- ordered Cd0.5Hg0.5Te in P3m1, trigonal: PBEsol+D3 atomic volume 33 Å³/atom
- HfZrO4 in P21/c: PBE atomic volume 13 Å³/atom
- Zr2N2S in P63/mmc, hexagonal, +1.5% shear strain between [1-100] and [11-20]: PBEsol electron effective mass 0.42 m0
- CaMgGe in F-43m, cubic: PBE+D3 incompressibility 40 GPa
- ordered Sn0.5Si0.5C in Pmm2, orthorhombic: PBEsol average DOS within approximately ±0.2 eV of the Fermi level 0.341 states/eV per atom, avg. Fermi velocity v_F 6.477 10⁵ m/s
- LaSbSc2O6 in R32: PBEsol enthalpy of formation -3.0 eV per atom
- Na2VMn2O7 in P-1, triclinic: r2SCAN highest spin magnetic moment among all atomic sites 2.970 μB
- MnFeNi2 in Pmmm, orthorhombic: PET-OMat-S (machine-learned potential) atomic volume 12 Å³/atom
- CrNi3 in R-3m, rhombohedral, -3.6% biaxial strain in the (0001) plane: LDA (VWN) average DOS within approximately ±0.2 eV of the Fermi level 1.700 states/eV per atom, avg. Fermi velocity v_F 2.279 10⁵ m/s, highest spin magnetic moment among all atomic sites 0.000 μB
- h-BN in P63/mmc, hexagonal, +3% biaxial strain in the (0001) plane: rev-vdW-DF2 atomic volume 10 Å³/atom; vs experiment: unstrained BN (P63/mmc): volume 9.04 Å³/atom (diffraction)
- Sb2Se3 in Pnma, orthorhombic, -3% uniaxial strain along [001]: PET-OMat-S+D3(BJ) (machine-learned potential) atomic volume 26 Å³/atom; vs experiment: unstrained Sb2Se3 (Pnma): volume 26.92 Å³/atom (diffraction)
- WHfS4 in P-6m2, hexagonal, on the lattice of WVS4: PBE+D3(BJ) average nearest-neighbor distance 2.434 Å, average of the 6 shortest interatomic distances from the Hf site 2.468 Å
- Sc3InGa2N6 in C2/m, monoclinic, C2/m order with 53% unlike pairs: PET-OMAD-S (machine-learned potential) energy relative to the C2 ordering -1.449 meV atom⁻¹
- MgTlH3 in Pm-3m, cubic, +1% biaxial strain in the (110) plane: HSE06@PBE theoretical VBM–CBM gap 1.4 eV
- Sr2TiMnO6 in P4/mmm, tetragonal, at 8 GPa: PBEsol (remark: not the ground state) highest spin magnetic moment among all atomic sites 2.550 μB
- ordered W0.5Mo0.5N in P3m1, trigonal, -2% biaxial strain in the (10-10) plane: revPBE (remark: doubtful) avg. Fermi velocity v_F 3.266 10⁵ m/s, strain energy 11.38 meV atom⁻¹
- PtTaRu2 in Fm-3m, cubic: PBE lowest Γ-point phonon frequency excluding acoustic modes (imaginary reported as negative) 101.0 1/cm
- α-LiAlO2, +1% uniaxial strain along [0001]: GW (G₀W₀@PBE) theoretical VBM–CBM gap 9.2 eV
- ordered Ta0.5Nb0.5O2 in Cmmm, orthorhombic, at 10 GPa: MACE-MPA-0 (machine-learned potential) atomic volume 12 Å³/atom
- LiMo2O4 in Fd-3m: LDA average DOS within approximately ±0.4 eV of the Fermi level 0.467 states/eV per atom
- ordered Si0.5Ge0.5 in P-3m1, trigonal: PET-MAD-S 1.6 (machine-learned potential) elastic stiffness coefficient c44 42.27 GPa, Poisson's ratio ν_H in the Hill approximation 0.233, H_V (empirical estimate) 7.548 GPa, longitudinal sound speed in the polycrystalline material 6.064 km s⁻¹, speed of sound (shear waves, polycrystal) 3.578 km s⁻¹, θ_D^el 425.0 K
- Ba2SI2 in Ibam, +1.5% uniaxial strain along [010]: PBE largest Ba–ligand distance in the first coordination shell 2.991 Å, ⟨ε_⊥⟩ -0.629 %
- Ti2VTa2C5 in R-3m, rhombohedral: PBEsol enthalpy of formation -0.8 eV per atom
- FeAl2F9 in P-3m1: PBE+U atomic volume 13 Å³/atom